DFT results

We ran r²SCAN+D4 on BaSrCuO₃ [Imm2, #44] (remark: doubtful: it includes the strain energy of another functional's geometry) and found that its ΔHf is -2.2 eV atom⁻¹.
We ran r2SCAN on Sr₂PbNbO₆ [P4/mmm, #123] and found that its mass per unit volume is 6.417 g/cm3, its mean distance to the closest neighbouring atom is 2.213 angstrom, its a-axis length is 4.180 angstrom, its unit-cell edge length c is 8.461 angstrom and its ⟨dNN⟩ (Pb site, 6-fold coordination) is 2.164 angstrom.
When ordered Sn₀.₂₅Si₀.₇₅C [P3m1, #156] (-1.5% (0001) biaxial strain) is calculated with GFN1-xTB (tight binding), the calculated band-gap energy is 1.7 eV.
When SrHCl (strontium hydride chloride) [P4/nmm, #129] is calculated with PBE+D3(BJ) (remark: without LO-TO splitting), the ω_max(Γ) is 961 cm⁻¹.
We ran PBE on Pd₂Ge [P6₃/mmc, #194] and found that its density of states N(E) averaged over approximately EF ± 0.2 eV is 0.559 states/eV per atom.
We ran MACE-MPA-0 (machine-learned potential) on FeNiTe2 [P-3m1] (-3% biaxial strain in the (10-10) plane) and found that its strain energy Es is 13.02 meV atom⁻¹ and its direction-averaged in-plane stress σip (positive for tension) is -3.992 GPa.
We ran PET-OMat-S (machine-learned potential) on TaTiCo6Al4 [Pmm2] and found that its mean atomic volume is 12 Å³ per atom.
We ran PBEsol on Al₂NP [R3m, #160] (-3% (0001) biaxial strain) and found that its a-axis length is 3.342 angstrom, its unit-cell edge length c is 17.77 angstrom, its mass per unit volume is 2.867 g/cm3, its mean distance to the closest neighbouring atom is 2.011 angstrom, its shortest Al–neighbor distance in the first coordination shell is 1.897 angstrom and its maximum first-shell bond length around aluminum is 2.000 angstrom.
When ordered In₀.₈Ga₀.₂As₀.₆Sb₀.₄ [Cm, #8] (-1.6% (010) biaxial strain) is calculated with PBEsol, the maximum first-shell bond length around antimony is 2.792 angstrom and the ε⊥ (normal to the (010) plane) is 1.241 %.
We ran LDA on Hf₃Nb₂C₅ [R3̄m, #166] (+1.6% (0001) biaxial strain) and found that its density of states N(E) averaged over approximately EF ± 0.2 eV is 0.262 states/eV per atom, its strain energy Es is 10.71 meV atom⁻¹ and its direction-averaged in-plane stress σip (positive for tension) is 9.205 GPa.
We ran PBEsol+U on ordered CoW₀.₅Mo₀.₅O₄ [P2, #3] (under uniaxial strain of -3.6% in the [100] direction, other dimensions fixed) and found that its maximum atom-resolved spin moment is 2.673 μ_B.
We ran PBEsol on GdPd [Cmcm, #63] (-1.5% uniaxial strain parallel to [010]) and found that its mean atomic volume is 22 Å³ per atom. As measured, unstrained GdPd (Cmcm) has a volume of 22.41 Å³/atom (diffraction).
We ran EAM (force field) on Fe4CoPdNi2 [Amm2] and found that its G_Hill is 41.14 GPa and its VRH Young's modulus is 112.4 GPa.
We ran PBE on Li₈CoS₆ [P6₃cm, #185] and found that its magnetization M is 0.3 Bohr magnetons per atom.
When La₂AsO₂ [I4/mmm, #139] is calculated with r2SCAN, the mass per unit volume is 5.961 g/cm3, the mean distance to the closest neighbouring atom is 2.588 angstrom, the a-axis length is 3.983 angstrom, the unit-cell edge length c is 13.51 angstrom and the ⟨dNN⟩ (As site, 20-fold coordination) is 3.776 angstrom.
When LaYTa₂O₈ [P2, #3] (+1.6% (001) biaxial strain) is calculated with PBE (remark: doubtful: the k-points may have missed a band edge, or a crossing of bands), the electron effective mass is 1.81 m_e.
We ran r2SCAN on a free-standing 2D crystal of GeSb₂Te₄ (GST-124) (remark: doubtful) and found that its conduction band minimum below the vacuum level is 4.2 eV.
When AuCu3In4 [P3m1] is calculated with MACE-MPA-0 (machine-learned potential), the C11 is 50.31 GPa, the C12 is 47.45 GPa, the C13 is 61.71 GPa, the C33 is 102.8 GPa and the C44 is 1.43 GPa.
When C15 TiCo₂ is calculated with CHGNet 0.3.0 (machine-learned potential), the mean atomic volume is 12 Å³ per atom. Measurements on it find a volume of 12.55 Å³/atom (diffraction).
We ran rVV10 on SnHgSeTe [Pm] and found that its density of states N(E) averaged over approximately EF ± 0.2 eV is 0.434 states/eV per atom.
When rhombohedral germanium(II) selenide [R3m, #160] is calculated with PET-MAD-S 1.6 (machine-learned potential) (remark: doubtful: it relaxed to a cell whose proportions differ from the given one's by over 8%; without LO-TO splitting), the ω_max(Γ) is 176 cm⁻¹. Experiment gives GeSe (gamma, hexagonal layered, P63mc) a highest zone-centre phonon of 269 cm⁻¹ (Raman spectroscopy).
We ran PBE on a free-standing 2D crystal of BiGaSe₂Te (lattice parameters set to BiSbSe₂Te values) (remark: doubtful) and found that its IP is 5.9 eV.
When Ga₃N₂As [P3m1, #156] is calculated with PBEsol, the density of states N(E) averaged over approximately EF ± 0.2 eV is 0.135 states/eV per atom.
When HfV [P6̄m2, #187] is calculated with PET-OMat-S (machine-learned potential), the K0 is 111 GPa.